First-principles data

Within HSE06, PbTiO₂S [P4/mmm] is found to have a calculated band-gap energy of 0.89 eV.

In experiments on WO3 (monoclinic, P21/c), the band gap is 2.8 eV. Within PBE0, tetragonal WO₃ [P4/ncc] is found to have a calculated band-gap energy of 2.99 eV.

As measured, WSSe (P3m1) has an optical gap of 1.9 eV (film, 1 layer, 0 K, photoluminescence). WSSe [P6̄m2] was studied in PBE0@PBE, where its calculated band-gap energy equals 1.96 eV.

W₃MoO₁₂ [P4] was studied in HSE06@PBE, where its calculated band-gap energy equals 2.35 eV.

PtPd₂Ni₃Si₃ [Amm2] (-0.8% isotropic strain within the (010) plane) was studied in PBE, where its calculated band-gap energy equals 0.00 eV.

In₂GaP₃ [P3m1] was studied in GW (G0W0 from PBE), where its calculated band-gap energy equals 0.96 eV.

Within HSE06, VCr₂AlO₆ [R3] (remark: not the ground state) is found to have a calculated band-gap energy of 3.25 eV.

SrPbZrTiO₆ [Pmm2] (at the lattice parameters of BaSrZrTiO₆) was studied in PBE+U, where its calculated band-gap energy equals 2.67 eV.

Within r²SCAN, CdZnS₂ [F4̄3m] is found to have a calculated band-gap energy of 1.87 eV.

Experimentally, unstrained ZrO2 (phase not stated) has a band gap of 5.8 eV. Within PBE, ZrO2 [I41/amd] (on the lattice of TiO2) is found to have a calculated band-gap energy of 4.00 eV.

In the lab, unstrained Ge2Sb2Te5 (hexagonal, P-3m1) shows an optical gap of 0.5 eV. Within GW (G0W0 from PBE), hexagonal Ge₂Sb₂Te₅ [P3̄m1] (+2% uniaxial deformation along [112̄0]) is found to have a calculated band-gap energy of 0.30 eV.

Within RPBE, ScBiAl₂O₆ [I4̄2m] is found to have a calculated band-gap energy of 2.82 eV.

Within PBE0@PBE, MoOS [F4̄3m] (+5.4% shear deformation between [001] and [110]) is found to have a calculated band-gap energy of 2.51 eV.

Sn₃Al [P4/mmm] was studied in PBEsol, where its calculated band-gap energy equals 0.00 eV.

Experimentally, unstrained GeO2 (rutile, P42/mnm) has a band gap of 4.68 eV. Within GW (G0W0 from PBEsol), rutile GeO₂ [P4₂/mnm] (+0.75% isotropic strain within the (001) plane) is found to have a calculated band-gap energy of 3.01 eV.

A 2D form of Sn₄Se₃STe₄ (biaxial strain ε∥ = +1%) was studied in HSE03 (remark: doubtful: the step to a band edge, which was taken from another method's bands, may not hold here), where its calculated band-gap energy equals 0.00 eV.

ScGe₂SbTe₅ [P3m1] was studied in HSE06, where its calculated band-gap energy equals 0.65 eV.

TlCuMnN₂ [P4̄m2] was studied in HSE06, where its calculated band-gap energy equals 0.00 eV.

Ga2BP3 [Imm2] (at 10 GPa) was studied in PBE0@PBE, where its calculated band-gap energy equals 2.05 eV.

Measurements on Ba0.5Sr0.5TiO3 (alloy, Pm-3m) find an optical gap of 3.96 eV (film). BaSrTi₂O₆ [Pmm2] (+1% isotropic strain within the (100) plane) was studied in RPBE, where its calculated band-gap energy equals 1.92 eV.

Within PBE, Zn₃PSb [Pmm2] (+2.4% isotropic strain within the (001) plane) is found to have a calculated band-gap energy of 0.00 eV.

Within PBE0@PBE, Si2CGe [I-42d] (+1.5% biaxial strain in the (100) plane) is found to have a calculated band-gap energy of 1.68 eV.

Within r²SCAN, NbRuCo2 [Pmm2] is found to have a calculated band-gap energy of 0.00 eV.

HfMn₂ [P6₃/mmc] (-2% isotropic strain within the (112̄0) plane) was studied in LAK, where its calculated band-gap energy equals 0.00 eV.

Experimentally, PbSnO3 (Fd-3m) has a band gap of 2.8 eV (powder, UV-vis diffuse reflectance). cubic perovskite PbSnO₃ [Pm3̄m] was studied in PBE, where its calculated band-gap energy equals 1.52 eV.

Within HSE06@PBE, WO₂ [P6₃/mmc] is found to have a calculated band-gap energy of 1.95 eV.

HfZrTiS₆ [R3] was studied in rSCAN, where its calculated band-gap energy equals 0.56 eV.

CaSiO₃ [R3̄c] was studied in PBEsol, where its calculated band-gap energy equals 3.87 eV.

A 2D form of C was studied in HSE03, where its calculated band-gap energy equals 0.00 eV.

A 2D form of InGe₂SbS₅ (biaxial strain ε∥ = +3.6%) was studied in r²SCAN, where its calculated band-gap energy equals 0.84 eV.

Within AM05, NaTiNBr [R3m] (-1.5% biaxial strain in the (0001) plane) is found to have a calculated band-gap energy of 0.00 eV.

TaNb3P4 [Cc] (Cc order with 50% unlike pairs) was studied in PBE, where its calculated band-gap energy equals 0.00 eV.